Calculated properties

Formula  Space group  System  Theory  Remark  Result  experiment
zircon-type O4VY  -  -  HSE06+D3  -  volume per atom 13.0 Å3/atom  volume 13.28 Å³/atom (diffraction)
Zn2Te3O8  C2/c  -  DFT-PBE  of the electrons alone, at long wavelengths  RI 2.08; birefringence Δn 0.296  -
CrO6Sc3  R-3, rhombohedral  -  hybrid DFT (HSE06)  -  volume per atom 11.3 Å3/atom  -
1T-HfTe2  P-3m1, trigonal  -  DFT (r2SCAN)  -  volume per atom 32.4 Å3/atom  -
α-O2Te  P4_12_12, tetragonal  structure from r2SCAN relaxation  mBJ  -  computed direct band gap 3.91 eV  smallest direct gap 3.79 eV (alpha-O2Te (paratellurite), powder, diffuse reflectance spectroscopy)
Co2GaTi  Fm-3m, cubic  -  vdW-DF-cx  -  unit cell dimension a 5.765 angstrom  a = 5.848 Å (298 K)
potassium red bronze (KMo3O9)  -  -  r2SCAN0  -  unit cell dimension a 14.611 angstrom; unit-cell parameter b 7.610 angstrom; c-axis lattice parameter 6.355 angstrom; lattice parameter β 92.65 deg  -
NTi  -  -  vdW-DF3-opt2  -  rigidity modulus μ of the isotropic aggregate 198 GPa; Young's modulus (isotropic average) 484 GPa; ν (polycrystalline) 0.225; second-order elastic constant C11 630 GPa; second-order elastic constant C12 125 GPa; second-order elastic constant C13 125 GPa  shear modulus 173 GPa (Brillouin scattering), Young's modulus 350 GPa, Poisson's ratio 0.25, C11 625 GPa (cubic), C12 165 GPa (cubic)
Heusler MnNi2Sn  Fm-3m, cubic  -  BEEF-vdW  -  magnetic moment per atom 1.04 μ_B/atom  saturation moment per atom 1.05 μB (L2_1 Heusler)
tetragonal Na3PS4  -  -  revPBE+D3  -  unit cell dimension a 6.779 angstrom; c-axis lattice parameter 6.880 angstrom  a = 6.956, c = 7.088 Å (tetragonal, powder XRD)
zincblende MgS  -  -  r2SCAN+D3  -  unit cell dimension a 5.634 angstrom  a = 5.62 Å (zincblende)
B6BrK3O10  R3m, rhombohedral  structure from r2SCAN relaxation  an optimally tuned hybrid with spin-orbit coupling  -  computed direct band gap 8.95 eV  -
chalcopyrite AgGaTe2  -  -  r2SCANh  without LO-TO splitting  top zone-centre optical mode 205 cm⁻¹  -
grossular (Al2Ca3O12Si3)  -  -  vdW-DF-cx  -  computed VBM–CBM gap 5.24 eV  -
wolframite-type O4WZn  -  -  PBE0  -  Debye temperature 376 K  -
PbTe3Tl4  I4/mcm, tetragonal  -  AM05  -  volume per atom 31.8 Å3/atom  volume 31.96 Å³/atom (diffraction)
B2 AuSc  -  -  r2SCAN+D3  -  unit cell dimension a 3.363 angstrom  a = 3.37 Å (diffraction)
spinel Na2O4W  -  -  PET-MAD (a learned potential that was trained on r2SCAN), at its own relaxed structure and not DFT's  -  ΔHf -2.35 eV per atom  formation enthalpy -1545 kJ/mol (reaction calorimetry)
cubic BH4Rb  F-43m, cubic  -  PBE0  -  unit cell dimension a 6.986 angstrom  -
rock-salt FRb  Fm-3m, cubic  -  BLYP  -  high-frequency relative permittivity 2.02  electronic permittivity 1.9 (table mostly at 300 K)
cerussite (PbCO3)  Pnma  -  r2SCAN+rVV10  -  unit cell dimension a 5.989 angstrom; unit-cell parameter b 5.174 angstrom; c-axis lattice parameter 8.515 angstrom  a = 6.147, b = 5.183, c = 8.499 Å (diffraction, on the paper's own axes)
C15 HoPt2  -  -  optB88-vdW  -  ΔHf -1.14 eV per atom  -
ISSc  Pmmn, orthorhombic  -  PBE0  -  computed VBM–CBM gap 3.56 eV  -
AlV4S8  F-43m  -  HSE06+D3  -  ΔHf -1.26 eV per atom  -
D03 Fe3Ga  Fm-3m, cubic  -  optB86b-vdW  -  second-order elastic constant C33 204 GPa; second-order elastic constant C44 142 GPa; second-order elastic constant C66 142 GPa  -
CeSn3  Pm-3m, cubic  -  DFT (r2SCAN)  -  atomisation energy per atom 3.97 eV per atom  -
GeIr  Pnma, orthorhombic  -  rVV10  -  unit cell dimension a 5.646 angstrom; unit-cell parameter b 3.692 angstrom; c-axis lattice parameter 6.387 angstrom  a = 5.611, b = 3.49, c = 6.281 Å (diffraction, on the paper's own axes)
hcp Ho  P6_3/mmc, hexagonal  -  r2SCAN0  -  volume per atom 32.4 Å3/atom  volume 31.12 Å³/atom (diffraction)
γ-ClCu  -  -  BEEF-vdW  -  volume per atom 20.9 Å3/atom  volume 19.90 Å³/atom (diffraction)
strontianite (CO3Sr)  -  -  vdW-DF3-opt2  -  unit cell dimension a 5.947 angstrom; unit-cell parameter b 5.116 angstrom; c-axis lattice parameter 8.408 angstrom  a = 6.027, b = 5.107, c = 8.414 Å (diffraction, on the paper's own axes)
monoclinic Cu2GeS3  Cc  -  revPBE  -  ΔHf -0.28 eV per atom  formation enthalpy -214 kJ/mol (by electromotive force measurements)
BaEr2ZnO5  Pnma  -  r2SCANh  -  high-frequency relative permittivity 3.99  -